Simulation summary

| compound | space group | system | method | remark | result | lab value |
|---|---|---|---|---|---|---|
| KHf2PbO6 | #15 | constrained to the KTi2PbO6 lattice | DFT-r2SCAN | - | density of states N(E) averaged over approximately EF ± 0.4 eV 0.177 states/eV per atom | - |
| Cu2Sb-type MnAlGe | - | -2.25% isotropic strain within the (001) plane | PBEsol+SOC | - | net magnetic moment μ 0.63 μ_B/atom | unstrained MnAlGe (Cu2Sb type, P4/nmm): saturation moment per atom 0.567 μB |
| Ti4InAs3 | P63/mmc | - | AM05 | doubtful: it includes the strain energy of another functional's geometry | formation enthalpy -0.68 eV per atom | - |
| TiCo3Al2 | P4/mmm | - | DFT (LDA) | - | net magnetic moment μ 0.04 μ_B/atom | - |
| BeHg6Te7 | #146 | - | PET-OMAD-S (machine-learned potential) | - | Hill shear modulus 14.58 GPa; isotropic Young's modulus in the Voigt–Reuss–Hill (VRH) scheme 39.23 GPa; elastic stiffness constant C11 65.74 GPa; elastic stiffness constant C12 31.79 GPa; elastic stiffness constant C13 27.98 GPa; elastic stiffness constant C33 72.82 GPa | - |
| AlCl3 | #14 | under 8 GPa | rev-vdW-DF2 | - | harmonic average of the effective mass of holes over crystal directions 1.255 mₑ | - |
| Fe2Co2Al | #166 | - | PBEsol+SOC | - | calculated Eg 0.00 eV | - |
| Ba2Mg2Sb3 | #12 | +0.5% strain applied along the [001] axis | DFT-HSE06 | - | calculated Eg 0.75 eV | - |
| AgC2S2O6F6 | #2 | - | r2SCAN+D3(BJ) | - | unit-cell parameter a 4.859 Å; length of lattice vector b 4.983 Å; unit cell dimension c 10.82 Å; mass density 3.008 g cm⁻³; nearest-neighbor distance averaged over all atoms 1.440 Å | a = 4.912, b = 5.114, c = 11.033 Å (on the paper's own axes) |
| BN | #216 | - | HSE06+BSE | - | reflectivity at 589 nm 14.76 %; 589 nm refractive index 2.248; 193 nm refractive index 2.583; optical constant k at λ = 193 nm 0.000 | refractive index 2.12 (cubic) |
| Ca2Ru3O8 | C2/m | - | HSEsol | doubtful: the cell isn't fully relaxed | net magnetic moment μ 0.31 μ_B/atom | - |
| La3Ni2C6 | #139 | - | DFT-r2SCAN | - | density of states N(E) averaged over approximately EF ± 0.4 eV 0.692 states/eV per atom | - |
| TiTaFe4 | #156 | - | DFT-PBE | - | unit-cell parameter a 4.768 Å; unit cell dimension c 7.819 Å | - |
| Co9InSn2 | #164 | - | MACE-MPA-0 (machine-learned potential) | - | frequency of the lowest Γ-point optical mode (negative values denote imaginary frequencies) 50.91 cm-1 | - |
| PtSi4 | #68 | under 2.5 GPa | DFT (LDA) | - | volume 14.8 Å3/atom | - |
| Ag2InGaSe4 | #82 | - | DFT-r2SCAN | - | formation enthalpy -0.44 eV per atom | - |